First-principles data

Formula	Space group	Functional	Volume [Å3/atom]	measured
VMnN2	Cmcm	r2SCAN	8.9	-
Cr2Pu2S5	P21/m	r2SCAN	21.7	-
Ga2SbAs	I-42d	r2SCAN	25.6	-
Mn2LiN3	P3_112	r2SCAN	8.3	-
Al3AgSc2	P-6m2	r2SCAN	18.5	-
Ga3In2P3S3	Pmm2	r2SCAN	23.2	-
LiMgAuSn	F-43m	r2SCAN	18.7	volume 16.89 Å³/atom (diffraction)
P2NH3I4	P1	r²SCAN+D4	27.4	-
Cs3As2Br9	P-3m1	r²SCAN+rVV10	33.7	-
Al2Rb2Se3S	Cm	r²SCAN+rVV10	30.4	-
NbCrF6	P-1	r²SCAN+rVV10	13.2	NbCrF6 (I4/mmm): volume 16.22 Å³/atom (293 K, diffraction)
NaReO5P	C2/c	r2SCAN	11.7	-
Rb2S	Pnma	r²SCAN+rVV10	34.1	Rb2S (Fm-3m): volume 37.31 Å³/atom (diffraction)
Zr2GeO6	P-1	PBE	11.5	-
MnNa6Te4	P6_3mc	r2SCAN	30.6	volume 31.36 Å³/atom (diffraction)
MnCs2Cl6	Fm-3m	r²SCAN+U+rVV10	28.6	-